Computed values

HSE06 run on antifluorite lithium selenide (#225), (1 1 1)-oriented surface, 13.7 Å film finished: electron affinity = 1.2 eV
HSE06@PBE run on ordered Mg0.2Zn0.8S (#44), (1 0 0)-oriented surface, 3.8 Å film finished: electron affinity = 2.9 eV
rev-vdW-DF2 run on WMoS2Se2 (Pm), sheet, 1 layer finished: electron affinity = 3.9 eV
vdW-DF-C09 run on InS (indium monosulfide) (#194), atomically thin sheet, 4 layers finished: electron affinity = 4.8 eV
LDA+SOC run on ordered GeSe0.5Te0.5 (#11), atomically thin sheet, 2 layers (remark: doubtful: the cells may differ in a second way, such as a distortion that only some of them made, so their differences needn't come from the stated change) finished: electron affinity = 4.1 eV
HSE03 run on NaBiS2 (sodium bismuth sulfide) (#43), (1 0 0)-oriented surface, 8.1 Å film finished: electron affinity = 3.0 eV
PBE run on ilmenite magnesium metastannate, (0001)-oriented surface, 4.6 Å film finished: electron affinity = 2.2 eV
r²SCAN+D4 run on Bi4SeS5 (Pm), sheet, 3 layers (remark: doubtful) finished: electron affinity = 5.1 eV
HSE06@PBE run on AlTaO4 (aluminum tantalate) (#13), (0 0 1)-oriented surface, 9.8 Å film finished: electron affinity = 3.1 eV
PBE+D3(BJ) run on SnSeS (#1), atomically thin sheet, 2 layers (remark: doubtful) finished: electron affinity = 5.3 eV
r²SCAN run on rock salt sodium bromide, (0 0 1)-oriented surface, 12.1 Å film finished: electron affinity = 1.8 eV [expt.: NaBr (Fm-3m): electron affinity = 0.4 eV (experimental parameter quoted from the review by Poole et al.)]
LDA run on Ga2AlAsSb2 (#156), (11-20)-oriented surface, 8.5 Å film finished: electron affinity = 4.2 eV
r²SCAN run on BiSbSeTe2, atomically thin sheet finished: electron affinity = 4.4 eV
PBE+D3 run on SiO2 (silica) (#9), (0 1 0)-oriented surface, 8.7 Å film finished: electron affinity = 4.9 eV [expt.: SiO2 (amorphous): electron affinity = 0.9 eV (298 K)]
PBEsol run on Pb4SnSe5 (#166), (11-20)-oriented surface, 8.6 Å film finished: electron affinity = 3.8 eV
PBEsol run on ordered Sn0.25Si0.75C (#156), (11-20)-oriented surface, 8.0 Å film finished: electron affinity = 4.7 eV
RPBE run on In2AlNP2 (#156), (11-20)-oriented surface, 7.7 Å film finished: electron affinity = 4.2 eV
LAK run on AlGaO3 (#161), (11-20)-oriented surface, 9.8 Å film finished: electron affinity = 4.5 eV
PBEsol+D3(BJ) run on zinc blende indium phosphide, (1 1 0)-oriented surface, 12.6 Å film finished: electron affinity = 4.3 eV [expt.: electron affinity = 4.38 eV (single crystal, (110) face, photoelectric threshold minus gap)]
HSE06 run on ordered AlAs0.5Sb0.5 (#160), (11-20)-oriented surface, 6.3 Å film finished: electron affinity = 4.9 eV
LDA run on SnHfO4 (Cmmm), (100) surface, 6.8 Å film finished: electron affinity = 6.2 eV
LDA run on tetragonal potassium bifluoride, (1 0 0)-oriented surface, 13.7 Å film finished: electron affinity = 1.6 eV
PBE run on SnGe2SeTe2 (#156), (11-20)-oriented surface, 8.4 Å film finished: electron affinity = 4.0 eV
PBE run on ordered ZnSe0.5Te0.5 (#160), (11-20)-oriented surface, 6.3 Å film finished: electron affinity = 3.7 eV
rev-vdW-DF2 run on PbBr2 (lead bromide) (#62), atomically thin sheet, 1 layer finished: electron affinity = 4.4 eV
r²SCAN run on Cd2ZnSeTe2 (#156), (11-20)-oriented surface, 8.8 Å film finished: electron affinity = 3.8 eV
HSE06 run on zinc blende aluminum antimonide, (1 1 0)-oriented surface, 6.5 Å film finished: electron affinity = 4.9 eV [expt.: electron affinity = 3.65 eV (single crystal, (110) face, photoelectric threshold minus gap)]
RPBE run on wurtzite copper(I) chloride, (11-20)-oriented surface, 3.7 Å film finished: electron affinity = 2.7 eV
PBEsol run on Ge3H, atomically thin sheet, with Br for the outermost H finished: electron affinity = 5.2 eV
PBE run on In5P3AsSb (R3m), (11-20) surface, 4.3 Å film finished: electron affinity = 3.6 eV
TPSS run on HfSiO4 (hafnium silicate) (#186), (10-10)-oriented surface, 5.1 Å film finished: electron affinity = 2.9 eV
PBEsol run on CsO (cesium peroxide) (#71), (0 1 0)-oriented surface, 9.5 Å film finished: electron affinity = 1.2 eV